DFT results

| crystal | space group | system | measured | functional | remark | top zone-centre optical mode [1/cm] |
|---|---|---|---|---|---|---|
| La2YFe3Si6 | C2/m | +1.12% shear strain between [100] and [010] | - | DFT (PBEsol) | without LO-TO splitting | 391 |
| BaMgPd2Zn | I-4m2 | - | - | PET-MAD-S 1.6 (machine-learned potential) | without LO-TO splitting | 262 |
| CdHg2ZnTe4 | P-4m2 | - | - | PET-OMat-S (machine-learned potential) | without LO-TO splitting | 164 |
| Ca2O2Cl3 | C2/m | -3% uniaxial strain along [100] | - | DFT (PBEsol) | without LO-TO splitting | 1143 |
| CaYCuAl | F-43m | on the lattice of CaYCuGa | - | PET-OMat-S (machine-learned potential) | without LO-TO splitting | 251 |
| strontium dioxide | Cmcm | -1% biaxial strain in the (001) plane | unstrained SrO2 (I4/mmm): highest zone-centre phonon 865 cm⁻¹ (powder, Raman) | DFT (r2SCAN) | without LO-TO splitting | 900 |
| PdIn2 | I4/mcm | -1.6% biaxial strain in the (100) plane | - | MACE-MPA-0 (machine-learned potential) | without LO-TO splitting | 188 |
| LaRuCuB2 | I-4m2 | - | - | PET-OMat-S (machine-learned potential) | without LO-TO splitting | 492 |